Calculated properties

Calculations on AlIn2GaO4F4 in Cm with HSE (remark: doubtful: the cell and its end members may not have kept one structure) yield an energy of mixing from AlGa3O4F4 and AlIn3O4F4 in the P3m1 structure of 24.21 meV/atom.

With r²SCAN, we obtain for Cl<sub>4</sub>InK<sub>2</sub>Rb in No. 10 ((001) in-plane biaxial strain of +0.75%) a volume of 32.9 Å³ per atom.

Calculations on CaSe<sub>3</sub> in No. 41 with GGA-PBEsol yield a volume of 24.8 Å³ per atom.

With LDA, we obtain for AgBiSF2 in Cmcm a hole mass (harmonic mean over directions) of 1.394 m_e.

With AFQMC, we obtain for CsGaH<sub>4</sub> in No. 216 a cohesive energy of 2.459 eV/atom.

Calculations on As<sub>2</sub>Na<sub>2</sub>Th in No. 164 with GGA-PBEsol yield a bulk modulus of 45 GPa.

With r²SCAN, we obtain for KBaSb in F-43m (remark: doubtful) an electron effective mass of 0.25 electron masses.

Calculations on BaIr2Ni in R3m with HSE yield a density of states within about 0.2 eV of the Fermi level of 0.493 states/eV per atom and a mean Fermi velocity of 1.327 10⁵ m/s.

With HISS, we obtain for PtB in Pnma a density of states within about 0.2 eV of the Fermi level of 0.124 states/eV per atom.

With HISS, we obtain for Al<sub>2</sub>In<sub>3</sub>P<sub>3</sub>Sb<sub>2</sub> in No. 160 a calculated band gap of 0.56 eV.

With DD-r2SCANH+SOC, we obtain for AlGeTe<sub>3</sub> in No. 162 a calculated band gap of 1.55 eV.

Calculations on Nb<sub>3</sub>W in No. 223 with vdW-DF3-opt2 yield a calculated band gap of 0.00 eV.

With GGA-PBEsol, we obtain for Cd<sub>3</sub>STe<sub>3</sub>Zn in No. 156 a lowest optical phonon at the zone centre (negative if imaginary) of 24.21 cm⁻¹.

Calculations on CuInSb in No. 156 with SevenNet-l3i5 (machine-learned potential) yield a formation energy of 0.05 eV per atom.

Experiment gives Si (Fd-3m) a volume of 20.02 Å³/atom (300 K, diffraction). Calculations on hexagonal diamond Si with r²SCAN yield a volume of 20.2 Å³ per atom.

With HSE, we obtain for Cd<sub>2</sub>SeTe<sub>3</sub>Zn<sub>2</sub> in No. 160 an electron effective mass of 0.13 electron masses.

Calculations on As<sub>2</sub>BaNiRu in No. 119 with GGA-PBEsol yield a bulk modulus of 83 GPa.

As measured, La2O3 (C-form, Ia-3) has an optical gap of 5.6 eV (film, onset of strong absorption, UV absorption edge). Calculations on hexagonal La<sub>2</sub>O<sub>3</sub> with DD-r2SCANH yield a calculated smallest direct gap of 6.105 eV.

With PET-OMat-S (machine-learned potential), we obtain for PbSn<sub>4</sub> in No. 87 a bulk modulus of 41 GPa.

With r2SCANh, we obtain for ordered BaSe<sub>0.25</sub>Te<sub>0.75</sub> in No. 47 ((001) in-plane biaxial strain of -2.4%) a calculated band gap of 2.36 eV.

Calculations on KO<sub>4</sub>TaTl<sub>2</sub> in No. 8 (biaxially strained by -1.5% in the (001) plane, cell otherwise fixed) with GGA-PBEsol yield a lowest optical phonon at the zone centre (negative if imaginary) of 25.89 cm⁻¹, a mean electronic relative permittivity of 4.317 and a long-wavelength refractive index (mean over directions) of 2.078.

Calculations on CaO<sub>8</sub>P<sub>2</sub>Zr in No. 164 with r²SCAN (remark: doubtful) yield a hole mass (harmonic mean over directions) of 2.708 m_e.

Calculations on Cu<sub>2</sub>MgTe<sub>2</sub> in No. 166 with WC (remark: doubtful: it includes the strain energy of another functional's geometry) yield a formation energy of -0.32 eV per atom.

With vdW-DF3-opt2, we obtain for BaCsHgSb in No. 216 (remark: without LO-TO splitting) a highest zone-center phonon of 92 cm⁻¹.

Calculations on CdInBiSe in R3m with GGA-PBEsol yield a formation energy of -0.20 eV per atom.

Calculations on Br<sub>4</sub>Cs<sub>4</sub>FrH in No. 87 with PET-MAD-S 1.6 (machine-learned potential) yield a lowest optical phonon at the zone centre (negative if imaginary) of -33.58 cm⁻¹.

With r²SCAN, we obtain for CsKLa<sub>2</sub>O<sub>4</sub> in No. 187 a formation energy of -2.88 eV per atom.

With r²SCAN, we obtain for Ge<sub>3</sub>HfPt<sub>2</sub> in No. 6 (remark: doubtful: two programs disagree under PBEsol) a lattice constant a of 4.574 Å and a lattice constant c of 6.238 Å.

Calculations on Ba<sub>6</sub>GaInO<sub>10</sub> in No. 121 ((001) in-plane biaxial strain of +3%) with r²SCAN yield a lattice constant a of 7.460 Å, a lattice constant c of 11.86 Å, a density of 5.879 g/cm³, a mean distance to the nearest neighbour of 2.274 Å, a shortest distance from In to its first shell of neighbours of 2.030 Å and a longest distance from In to its first shell of neighbours of 2.030 Å.

In the lab, Pt3V (Pm-3m) shows a saturation moment per atom of 0.025 μB (4.2 K, high-field magnetization to 150 kOe). Calculations on L12 Pt<sub>3</sub>V with rev-vdW-DF2 yield a magnetic moment of 0.32 μB per atom.

With rVV10, we obtain for HfSn2S4Se2 in P-3m1 a calculated smallest direct gap of 1.026 eV.

Calculations on In2GaAlP4 in P3m1 (at 2 GPa) with PET-MAD-S 1.6 (machine-learned potential) yield a volume of 22.4 Å³ per atom.